NaLu2NbO6 [R3], R3 order with 100% unlike pairs | MACE-MPA-0 (machine-learned potential) | average volume per atom 13.5 Å^3/atom
Pt2In [P63/mmc], at 15 GPa | GGA-PBEsol | average volume per atom 15.6 Å^3/atom
Ta4Co3Ni [Amm2] | r2SCAN meta-GGA | average volume per atom 14.0 Å^3/atom
RbKCdO2 [I4mm], -1.5% biaxial strain in the (001) plane | mBEEF | average volume per atom 23.4 Å^3/atom
YFeIn [C2/m], at 4 GPa | HSE06 hybrid DFT (remark: doubtful: it relaxed to a cell whose proportions differ from the given one's by over 8%) | average volume per atom 21.6 Å^3/atom
SrIn6Zn4 [P-6m2] | MACE-MPA-0 (machine-learned potential) | average volume per atom 23.8 Å^3/atom
Y4Po3Te [Pm-3m] | PET-MAD-S 1.6 (machine-learned potential) | average volume per atom 31.0 Å^3/atom
Cs3O4F [I4/mmm], at 2 GPa | PET-OMAD-S (machine-learned potential) | average volume per atom 21.6 Å^3/atom
Pb5Mg2Se2Te5 [R3m], +0.5% biaxial strain in the (0001) plane | GGA-PBEsol | average volume per atom 29.9 Å^3/atom
In4GaScN6 [P3] | GGA-PBEsol | average volume per atom 14.5 Å^3/atom
Ga2BP2As [I-4m2] | GGA-PBEsol | average volume per atom 17.7 Å^3/atom
D019 WCo3 [P6_3/mmc], +0.8% biaxial strain in the (10-10) plane | EAM (force field) | average volume per atom 12.1 Å^3/atom; vs experimental value: unstrained WCo3 (P63/mmc): volume = 11.69 Å³/atom (diffraction)
Sr2Pd3CuBi4 [P-4m2], -2.4% uniaxial strain along [100] | r2SCAN meta-GGA | average volume per atom 25.3 Å^3/atom
InAl2GaN3As [Pm] | GGA-PBEsol | average volume per atom 14.3 Å^3/atom
Mg2TiPb [P4/mmm] | MS2 | average volume per atom 20.3 Å^3/atom
ErZrCo2 [P4/mmm] | MACE-MPA-0 (machine-learned potential) | average volume per atom 17.2 Å^3/atom
ZnInGeAs3 [Cm] | r2SCAN meta-GGA | average volume per atom 24.5 Å^3/atom
NbHf2TaSi4 [Pmmm] | GGA-PBEsol | average volume per atom 16.2 Å^3/atom
ScAgSi [P-62m] | rev-vdW-DF2 | average volume per atom 17.8 Å^3/atom
MoReS4 [P-6m2], at 1 GPa | rev-vdW-DF2 | average volume per atom 17.3 Å^3/atom
Cu3AgO4 [Pmmm] | MACE-MPA-0 (machine-learned potential) | average volume per atom 12.0 Å^3/atom
NbCu [P4/nmm] | SevenNet-l3i5 (machine-learned potential) | average volume per atom 15.4 Å^3/atom
TiTaMoIr [F-43m] | GGA-PBEsol | average volume per atom 15.4 Å^3/atom
In3BN2Sb2 [Pm] | DFT-LDA | average volume per atom 20.2 Å^3/atom
La2OsFeSi4 [Amm2] | r2SCAN meta-GGA | average volume per atom 18.7 Å^3/atom
Y2Hf3NbRh6 [I4mm] | r2SCAN meta-GGA | average volume per atom 18.1 Å^3/atom
Ca2Ni2O5 [P4/mmm], +2.4% biaxial strain in the (110) plane | SG4 | average volume per atom 11.4 Å^3/atom
AgHg2GaS4 [I-42m] | BLYP | average volume per atom 26.3 Å^3/atom
AgAuZnSiS4 [I-4], +2% biaxial strain in the (001) plane | PET-OMAD-S (machine-learned potential) | average volume per atom 20.4 Å^3/atom
Ti5Pd2NiSi8 [Pm], -1% biaxial strain in the (001) plane | r2SCAN meta-GGA | average volume per atom 14.2 Å^3/atom
Cd4MgHgSe4Te2 [Pmm2], at 6 GPa | GGA-PBEsol | average volume per atom 27.0 Å^3/atom
SnZn2SeS2 [C2/m] | PET-OMat-S (machine-learned potential) | average volume per atom 23.5 Å^3/atom